Computed values

compound; space group; system; theory; static dielectric constant; measured
BaHSeI; P63mc; -; DFT (PBEsol); 7.3; -
vacancy-ordered double perovskite Cs2PtCl6; Fm-3m; ε_[110] = +0.8%, uniaxial; DFT (PBEsol); 5.6; -
SrLaGaO4 (strontium lanthanum gallium oxide); I4mm; at the lattice parameters of SrLaAlO4; DFT (PBEsol); 22.8; unstrained SrLaGaO4 (alloy, I4/mmm): static permittivity 22 (microwave)
AlGaMgO4 (aluminum gallium magnesium oxide); R3m; -; DFT (PBEsol); 12.8; -
Li2TaBiO6; R3; -; DFT (PBEsol); 30.1; -
LaGeNbO6; P-31c; -; DFT (PBEsol); 29.8; -
CaGaAsO; P63mc; -; DFT (PBEsol); 14.5; -
LiN3; R-3m; +3.38% shear strain between [0001] and [1-100]; DFT (PBEsol); 9.1; -
Al5Sb3As2; C2; -; DFT (PBEsol); 12.9; -
SrCuSeF; P4/nmm; at the lattice parameters of SrCuSF; DFT (PBEsol); 10.9; -
LiMgAsO4; I-4; -; DFT (PBEsol); 5.3; -
MgP2O6; P-31m; -; DFT (PBEsol); 8.9; -